First-principles data

When palmierite-type barium orthovanadate is calculated with DFT-HSE06, the calculated min. direct gap is 5.551 eV. In experiments on it, the band gap is 3.8 eV (powder, diffuse reflectance). When Ca3Mn2CoRu3As6 (space group F222) (on the lattice of Ca3Mn2CoRu3P6) is calculated with DFT-PBEsol, the ⟨d_NN⟩ is 2.448 Å and the first-shell ⟨d⟩ at the As site is 2.323 Å. We ran DFT-PBEsol on InAlTe2 (space group Pnma) and found that its volume per atom is 30.4 Å3/atom. We ran PET-OMat-S (machine-learned potential) on Li4MnVAs3O12 (space group P1) (remark: without LO-TO splitting) and found that its maximum zone-center phonon frequency (no LO-TO splitting) is 926 cm⁻¹.